Simulation summary

RbLiLu2Te4 (space group No. 166); r²SCAN; average volume per atom 32.0 Å^3/atom
Tm2O2Te (space group P-3m1); r²SCAN; average volume per atom 18.0 Å^3/atom
Fe2WSi (space group No. 225); r²SCAN; average volume per atom 12.1 Å^3/atom
Pb3Hg2Br6 (space group No. 12); r2SCAN+rVV10; average volume per atom 30.7 Å^3/atom
Ca2Rh6B3 (space group No. 25); r²SCAN; average volume per atom 13.7 Å^3/atom
Sc3MgCo2 (space group No. 123); r²SCAN; average volume per atom 18.4 Å^3/atom
Ba2HfO4 (space group No. 139); PBE; average volume per atom 17.0 Å^3/atom
Fe4HfN5 (space group No. 156); r²SCAN; average volume per atom 11.3 Å^3/atom
Sr2LaNbO6 (space group No. 146); r2SCANh; average volume per atom 15.4 Å^3/atom
TlS (thallium monosulfide) (space group No. 71); r2SCAN+rVV10; average volume per atom 30.3 Å^3/atom; vs experiment: TlS (I4/mcm): volume 25.76 Å³/atom (diffraction)
WCo3B4 (space group Pm); r²SCAN; average volume per atom 8.5 Å^3/atom
Na6ZnO4 (space group No. 186); r²SCAN; average volume per atom 12.9 Å^3/atom
BaSc2F8 (space group No. 5); PBE0; average volume per atom 15.2 Å^3/atom
CrF2 (chromium difluoride) (space group No. 29); r2SCAN+U+rVV10; average volume per atom 12.9 Å^3/atom; vs experiment: CrF2 (P21/c): volume 12.96 Å³/atom (diffraction)
YMnCo4 (space group No. 187); r²SCAN; average volume per atom 14.3 Å^3/atom
HfRuTe (space group No. 216); PBE; average volume per atom 20.8 Å^3/atom
BeSiP2 (space group No. 122); r²SCAN; average volume per atom 16.7 Å^3/atom
V3RuP4 (space group No. 64); PBE; average volume per atom 13.5 Å^3/atom
Ni3BeSi4 (space group No. 166); r²SCAN; average volume per atom 11.8 Å^3/atom
Ba2SrWO6 (space group No. 12); PBEsol; average volume per atom 15.5 Å^3/atom
Pt4Se3Br2 (space group No. 119); r2SCAN+rVV10; average volume per atom 23.0 Å^3/atom
TiVN2 (space group No. 194); r²SCAN; average volume per atom 9.1 Å^3/atom
Mo3S4 (space group No. 176); r²SCAN; average volume per atom 18.4 Å^3/atom; vs experiment: Mo3S4 (R-3): volume 18.99 Å³/atom (diffraction)
BaSi6ON8 (space group No. 44); r²SCAN; average volume per atom 11.9 Å^3/atom
NiRh3Pt (space group No. 8); PBE; average volume per atom 13.8 Å^3/atom
BaSr2WO6 (space group No. 82); r²SCAN; average volume per atom 15.3 Å^3/atom
CsNbCl3 (space group No. 227); r2SCAN+rVV10; average volume per atom 31.3 Å^3/atom
YIrI (space group No. 164); r2SCAN+rVV10; average volume per atom 29.2 Å^3/atom
KPdIrF7 (space group No. 15); r²SCAN; average volume per atom 16.5 Å^3/atom
Tl4Cr8O25 (space group No. 8); r2SCAN+U; average volume per atom 15.8 Å^3/atom
Cu2BI5 (space group No. 5); r2SCAN+rVV10; average volume per atom 30.2 Å^3/atom
Cs3Lu7Se12 (space group No. 58); r2SCAN+rVV10; average volume per atom 29.5 Å^3/atom